Crystal; Space group; System; Method; Result; experimental value
V₃Hf₄Ga; Pmmm, #47; -; HSE06; "density of states within about 0.2 eV of the Fermi level 0.338 states/eV per atom; spin polarisation near the Fermi level -81.22 %; largest spin moment on one atom 2.423 μB"; -
Cu₂ZnGeSTe₃; Cm, #8; +2.4% biaxial strain in the (001) plane; BLYP; density of states within about 0.2 eV of the Fermi level 0.069 states/eV per atom; -
full-Heusler TiCo₂Sn; -; -; LDA; "density of states within about 0.2 eV of the Fermi level 0.834 states/eV per atom; mean Fermi velocity 1.945 10⁵ m/s; spin polarisation near the Fermi level -15.23 %; largest spin moment on one atom 0.825 μB"; ordered moment = 1.03 μB (for Co, Moment per Co)
LaScRu₂O₆; R3, #146; -; revTPSS; "density of states within about 0.2 eV of the Fermi level 0.469 states/eV per atom; spin polarisation near the Fermi level -92.94 %; largest spin moment on one atom 0.843 μB"; -
KNdO₂; R-3m, #166; +1.5% biaxial strain in the (10-10) plane, other dimensions held; PBEsol+SOC; "density of states within about 0.2 eV of the Fermi level 1.173 states/eV per atom; largest spin moment on one atom 2.808 μB; largest orbital moment on one atom, in size 1.961 μB"; -
TaNiGa; Cmcm, #63; -; vdW-DF3-opt1; "density of states within about 0.2 eV of the Fermi level 0.436 states/eV per atom; energy relative to the F-43m structure 63.18 meV/atom"; -
Ag₂CuAl₅; Cmmm, #65; -; LDA; density of states within about 0.2 eV of the Fermi level 0.324 states/eV per atom; -
WHf₂SSe₅; Cm, #8; -; rev-vdW-DF2; density of states within about 0.2 eV of the Fermi level 0.474 states/eV per atom; -
Hf₅ZrSn₂Ge; Amm2, #38; +2.4% uniaxial strain along [010]; r2SCAN; "density of states within about 0.2 eV of the Fermi level 0.327 states/eV per atom; energy relative to the unstrained cell 6.206 meV/atom; uniaxial stress, positive in tension 3.901 GPa"; -
NbMoCo₃Al₃; Pmm2, #25; -; HSE06; "density of states within about 0.2 eV of the Fermi level 0.312 states/eV per atom; spin polarisation near the Fermi level 31.43 %; largest spin moment on one atom 2.087 μB"; -
MoRu₂Al₆; Fmmm, #69; +0.5% biaxial strain in the (001) plane; PBEsol; "density of states within about 0.2 eV of the Fermi level 0.702 states/eV per atom; energy relative to the unstrained cell 0.681 meV/atom; mean in-plane stress, positive in tension 1.415 GPa"; -
PdCoPt₄; Pmmm, #47; on the lattice of PdCoNi4; r2SCAN; "density of states within about 0.2 eV of the Fermi level 0.947 states/eV per atom; spin polarisation near the Fermi level -10.71 %; largest spin moment on one atom 1.745 μB"; -
TiPd3; I4/mmm; on the lattice of VPd3; PBEsol; "density of states within about 0.2 eV of the Fermi level 0.529 states/eV per atom; mean Fermi velocity 3.539 10⁵ m/s"; -
Fe3Co4Sn; P4/mmm; -; AM05; "density of states within about 0.2 eV of the Fermi level 1.004 states/eV per atom; spin polarisation near the Fermi level -62.46 %; largest spin moment on one atom 2.754 μB"; -
ZrPt₂SSe₅; P3m1, #156; -; HSE06+D3(BJ); density of states within about 0.2 eV of the Fermi level 0.080 states/eV per atom; -
In₂Cu₃SnSb₃; Cm, #8; -; TASK; density of states within about 0.2 eV of the Fermi level 0.420 states/eV per atom; -